PBEsol predicts that Pt substituting for Sn in full-Heusler SnCo₂Mn (sublattice concentration 1/8) has a DOS near E_F (about ±0.4 eV) of 0.555 states/eV per atom, a near-E_F spin polarization of 18.45 %, a total spin magnetic moment of the cell of 41.96 Bohr magnetons and a largest local spin magnetic moment μ_spin of 3.147 Bohr magnetons.
GAM predicts that a neutral missing Hf atom in AlPt₂Hf₂Sb (Fdd2) (supercell size: 24 atoms) (remark: doubtful) has a total spin magnetic moment of the cell of 0.009 Bohr magnetons.
MACE-MPA-0 (machine-learned potential) predicts that a neutral missing Zn atom in Zn₃Cu₂Sc₃ (P-62m) (relative to the pure elements, supercell of 24 atoms) has an E_form of 1.5 eV.
PET-MAD-S 1.6 (machine-learned potential) predicts that CuAuSr₂ (P2₁/m) has a formation enthalpy of -0.4 eV/atom.
PBEsol gives a (001) slab of MnTiSb (P4/nmm) (slab thickness = 12.1 Å) a DOS near E_F (about ±0.2 eV) of 0.553 states/eV per atom.
r2SCAN+D3(BJ)+SOC gives MgZnTe2 (Pna21) (remark: doubtful: it includes the strain energy of another functional's geometry) a formation enthalpy of -0.8 eV/atom.
r2SCAN+rVV10 gives a (100) slab of InSeO₃F (P2₁/m) (slab thickness = 8.4 Å) an electron affinity of 4.6 eV.
r2SCANh predicts that KOsF6 (R-3m) has a computed band-gap energy of 3.1 eV.
HSEsol predicts that a neutral As vacancy in CaCu6As2 (P4/mmm) (36-atom cell) has a DOS near E_F (about ±0.4 eV) of 0.221 states/eV per atom.
PBEsol gives a (11-20) slab of Cu₃Ag₂Pt (R3m) (slab thickness = 6.8 Å) a surface energy per unit area of 1.6 J/m2.
r²SCAN predicts that CaAu5GaGe (Imm2) has a density of 12.28 g/cc, a mean distance to the closest neighbouring atom of 2.596 angstrom, a lattice parameter along the a axis of 4.140 angstrom, a lattice constant b of 7.326 angstrom, a c-axis length of 10.41 angstrom and an average distance from Ga to its 7 nearest neighbors of 2.662 angstrom.
r²SCAN predicts that Ru substituting for Si (site 1 of 2) in kyanite (Al2SiO5) (P-1) (1 in 4) has a lattice parameter along the a axis of 5.593 angstrom, a lattice constant b of 7.215 angstrom, a c-axis length of 7.931 angstrom, a ⟨d_NN⟩ (dopant site, 4-fold coordination) of 1.864 angstrom and a volume change per atom of 3.021 %.
HSE06 gives a (10-10) slab of ZnMo₂ (P-3m1) (slab thickness = 15.3 Å) a computed band-gap energy of 0.0 eV.
r2SCAN+SOC gives TiIrPdCu (F-43m) a DOS near E_F (about ±0.2 eV) of 0.306 states/eV per atom and a mean carrier speed at the Fermi energy of 3.826 10⁵ m/s.
HSE06 predicts that Nb substituting for vanadium (6-fold site) in Mo₃V₃B₄ (C2) (sublattice concentration 1/9) has a DOS near E_F (about ±0.4 eV) of 0.325 states/eV per atom.
HSE06 gives the (101) surface of Y5Sc4Rh4 (I4/m) (3.9 Å film) (remark: doubtful: it includes the strain energy of another functional's geometry) a surface energy per unit area of 1.1 J/m2.
HSE06 gives Pb substituting for Al in Al₂CuIr (Fm-3m) (sublattice concentration 1/16) (remark: doubtful) an energy of substitution of 3.2 eV.
As measured, undoped LaBr3 (P63/m) has an optical gap of 5.4 eV (10 K, synchrotron luminescence excitation spectra). GW (G0W0 from r2SCAN) predicts that I substituting for Br in hexagonal LaBr₃ (sublattice concentration 1/18) has a computed largest spacing between adjacent energy levels near the Fermi level of 5.637 eV and a computed occupied-unoccupied gap of 5.637 eV.
r²SCAN gives Al₈GaIn₃As₁₂ (Cm) an atomic volume of 24 Å³ per atom.
N12-SX gives a (110) slab of VMgO₃ (Cmcm) (slab thickness = 14.0 Å) a computed band-gap energy of 3.3 eV.
r²SCAN gives CaSc2O4 (Cmcm) an electron band mass of 0.88 m₀.
r²SCAN gives Sr2PtAuN (P4/mmm) a DOS near E_F (about ±0.4 eV) of 0.425 states/eV per atom.
r2SCAN+D4 predicts that In₃Se₂S (P3m1) has a computed largest spacing between adjacent energy levels near the Fermi level of 0.946 eV and a computed occupied-unoccupied gap of 0.946 eV.
r2SCAN+SOC predicts that a (100) slab of Sc₂La₂Sb₂P (I4/mmm) (slab thickness = 9.6 Å) has a DOS near E_F (about ±0.2 eV) of 1.128 states/eV per atom.